Sb2Se3 (Pnma), sheet, 3 layers; rev-vdW-DF2; cleavage energy 0.45 J/m2
Na6PbO5 (I4mm), (100) surface, 11.7 Å film; r²SCAN; ionization potential 3.71 eV
HfSnGeSi3N8 (Pm); GGA-PBEsol; mean distance from Sn to its 4 nearest neighbours 2.018 Å; mean distance from Hf to its 4 nearest neighbours 2.013 Å
tetragonal HfZrGe₂O₈ (I-4, #82), neutral copper interstitial defect, 24-atom supercell, referenced to the pure elements; GGA-PBE; formation energy 5.55 eV
WSSe (Pm); MACE-MPA-0 (machine-learned potential) (remark: doubtful: it includes the strain energy of another functional's geometry); formation energy -0.65 eV/atom
cubic Zn₃SnTe₄ (Pm-3m, #221); GGA-PBEsol (remark: doubtful); density of states within about 0.4 eV of the Fermi level 0.256 states/eV per atom
trigonal Cd₄Hg₂STe₅ (P3m1, #156), neutral vacant cadmium site (site 4 of 4), 36-atom simulation cell; GGA-PBEsol; net spin moment of the cell 0.002 μB; largest spin moment on one atom 0.000 μB
GaS (R-3m), Cl substituting for S, under +2.4% of biaxial strain in the (0001) plane, 1 in 32; vdW-DF-cx; calculated widest gap near the Fermi level 0.812 eV; calculated gap between filled and empty levels 0.000 eV [experiment: GaS (3-layer polytype, R-3m): band gap 2.55 eV (film, room-temperature photoluminescence)]
monoclinic ordered SnS₀.₅Se₁.₅ (C2/m, #12); rSCAN; calculated smallest direct gap 1.033 eV
tetragonal SrSn₂Pb (P4/mmm, #123); MACE-MPA-0 (machine-learned potential); shear modulus (Hill average) 18.43 GPa; Young's modulus (Hill average) 47.04 GPa; highest zone-centre vibration of the computed cell 119.9 cm⁻¹; Poisson's ratio (Hill average) 0.276; longitudinal speed of sound in a polycrystal 2.848 km/s; transverse speed of sound in a polycrystal 1.584 km/s
monoclinic BaZnOSe (Pm, #6); MACE-MPA-0 (machine-learned potential); formation energy -1.71 eV/atom
zinc-blende hafnium monocarbide, (110) surface plane, film 10.7 angstroms in thickness; GGA-PBE; surface energy 1.96 J/m2 [experiment: HfC (phase not stated): mean surface energy 1.825 J/m² (1773 K, multiphase equilibrium)]
orthorhombic ordered Sn₀.₂₅Ge₀.₇₅ (Fmm2, #42), neutral vacant tin site, 32-atom simulation cell; GGA-PBEsol; density of states within about 0.4 eV of the Fermi level 0.258 states/eV per atom
trigonal BaGa₂H₂ (P-3m1, #164), substitutional fluorine on the hydrogen site, 1 of 12 replaced; LDA; density of states within about 0.4 eV of the Fermi level 0.071 states/eV per atom
monoclinic SnMoSe₄ (P2₁/m, #11); LDA; calculated band gap 0.00 eV
baddeleyite-type TaNO, (001) surface plane, film 10.1 angstroms in thickness; vdW-DF-cx; electron affinity 5.08 eV
monoclinic W₂MoS₆ (Cm, #8); PBE+D3(BJ); lattice constant a 16.40 Å; lattice constant b 3.156 Å; lattice constant c 6.288 Å; density 6.994 g/cm³; mean distance to the nearest neighbour 2.403 Å; β of the conventional cell 106.8 °
B1 zirconium mononitride, (001) surface plane, film 6.8 angstroms in thickness; WC; density of states within about 0.2 eV of the Fermi level 0.296 states/eV per atom
RuCo2 (C2/m); GGA-PBEsol; magnetic moment 0.81 μB/atom
alpha-titanium sesquioxide; LDA (remark: doubtful); density of states within about 0.2 eV of the Fermi level 0.431 states/eV per atom
3R-niobium disulphide, freestanding sheet, 2-layer slab; GGA-PBE; density of states within about 0.2 eV of the Fermi level 0.857 states/eV per atom
L12 Fe₃Ge, (111) surface plane, film 4.2 angstroms in thickness; r²SCAN; work function 4.64 eV
Ga2ScN3 (P63mc), Si substituting for N (next to 3 Ga and 1 Sc), 1 in 24; GGA-PBE; substitution energy 3.74 eV
tetragonal PtCuAl₄ (P4/mmm, #123), (101) surface plane, film 10.1 angstroms in thickness; LDA; density of states within about 0.2 eV of the Fermi level 0.402 states/eV per atom